Formula	Space group	Case	Method	Result	measured
ZrGeTe₄	Cmc2₁	cell and ions relaxed in r2SCAN+rVV10	G0W0@HSE06	computed band gap 0.88 eV	optical gap = 0.5 eV (roughly, an indirect gap, at room temperature, from a Tauc plot, on bulk flakes)
Nb₂Mn₄O₉	P3̄c1	-	r2SCAN	spin moment of Mn 4.10 μB	ordered moment = 5 μB (trigonal, for Mn, 4.2 K)
orthorhombic iridium monosilicide	-	-	RPBE	lattice constant a 5.596 Å; lattice constant b 3.289 Å; lattice constant c 6.338 Å	a = 5.558, b = 3.211, c = 6.273 Å (diffraction, on the paper's own axes)
lanthanum oxybromide (LaOBr)	P4/nmm	-	r2SCAN	lattice constant a 4.139 Å	a = 4.159 Å (PbFCl type)
CuCd(SeO3)2	P21/c	-	HSE06	spin moment of Cu 0.75 μB	-
calcite-type cobalt(II) carbonate	-	-	rev-vdW-DF2	elastic constant C33 154 GPa; elastic constant C44 50.7 GPa; elastic constant C66 65.6 GPa	-
yttrium(III) chloride (YCl₃)	C2/m	-	r2SCAN0	computed least direct gap 7.41 eV	-
α-KNO3	Pnma	-	revPBE	formation energy -0.89 eV per atom	formation enthalpy = -495 kJ/mol (orthorhombic)
Zn₂Ca	Imma	-	r2SCAN+rVV10	elastic constant C33 76.5 GPa; elastic constant C44 24.9 GPa; elastic constant C66 18.7 GPa	-
WCl6	R-3	-	r2SCAN	cohesive energy 3.31 eV per atom	-
γ-cesium lead triiodide	Pnma	-	BEEF-vdW	formation energy -1.08 eV per atom	formation enthalpy = -538.9 kJ/mol (solution calorimetry in DMSO)
η-TiNi3	P63/mmc	-	vdW-DF-cx	bulk modulus 213 GPa	-